Crystal & Space group & Case & Method & Remark & Result & measured \\
\hline
CsSnI2Br perovskite & P4/mmm & - & WC & - & theoretical band gap 0.30 eV & CsSnI2Br (phase not stated): optical gap = 1.37 eV (Tauc plot) \\
AgGaOS & P3m1 & P = 2.5 GPa & DFT (PBEsol) & - & volume 15.8 Å³/atom & - \\
SnCuO2 & P4mm & P = 4 GPa & PBE+D3(BJ) & - & lattice constant a 3.879 Å; lattice constant c 3.570 Å; density 6.622 g/cm³; mean distance to the nearest neighbour 2.037 Å; mean distance from the Cu site to its 4 nearest neighbours 1.965 Å & - \\
Sn2S2SeTe & P3m1 & - & r²SCAN+rVV10 & - & density of states within about 0.4 eV of the Fermi level 0.449 states/eV per atom & - \\
Sn2CdSeTe2 & P3m1 & - & r2SCAN meta-GGA & - & formation energy -0.35 eV/atom & - \\
MnP-type FeAs & - & under biaxial strain of +1.2% in the (010) plane & WC & - & largest spin moment on one atom 1.341 μB & unstrained FeAs (orthorhombic MnP-type, Pnma): ordered moment = 0.5 μB (powder, for Fe, 12 K, neutron diffraction) \\
Al4P2AsSb & Pm & - & r2SCAN meta-GGA & - & bulk modulus 75 GPa & - \\
wurtzite GaP & - & - & DFT (PBE) & - & elastic constant C33 172.1 GPa; elastic constant C44 39.91 GPa & - \\
ZrTe5 & Cmcm & - & r²SCAN+rVV10 & - & shear modulus (Hill average) 11.66 GPa; Young's modulus (Hill average) 30.21 GPa; Poisson's ratio (Hill average) 0.296 & Young's modulus = 110 GPa (orthorhombic, single crystal, 298 K, approximate value, flexural mode, vibrating reed) \\
K2TlScBr6 & Fm-3m & P = 2 GPa & DFT (PBEsol) & - & lattice constant a 11.07 Å; density 3.950 g/cm³; mean distance to the nearest neighbour 2.884 Å; shortest distance from K to its first shell of neighbours 3.919 Å; longest distance from K to its first shell of neighbours 3.919 Å; change in volume -8.184 % & - \\
paraelectric LiNbO3 & - & P = 3 GPa & PET-OMat-S (machine-learned potential) & - & volume 10.8 Å³/atom & LiNbO3 (R-3c) at ambient pressure: volume = 10.29 Å³/atom (diffraction) \\
InGaN2 & Cm & -1% uniaxial strain along [010] & GFN1-xTB (tight binding) & - & energy relative to the unstrained cell 0.478 meV/atom; uniaxial stress, positive in tension -1.049 GPa & - \\
W2HfVS8 & Pmm2 & - & PBE+D3(BJ) & - & density 6.549 g/cm³; mean distance to the nearest neighbour 2.405 Å; lattice constant a 3.219 Å; lattice constant b 11.92 Å; lattice constant c 5.640 Å; mean distance from the Hf site to its 6 nearest neighbours 2.499 Å & - \\
HfTiN & Cmmm & under biaxial strain of -3% in the (100) plane & DFT (PBE) & - & volume 13.4 Å³/atom & - \\
LuPb2VO6 & P4/mmm & - & r2SCAN meta-GGA & - & density of states within about 0.2 eV of the Fermi level 0.156 states/eV per atom & - \\
CsKS & F-43m & - & r²SCAN+D4 & doubtful & hole mass (harmonic mean over directions) 2.422 m_e & - \\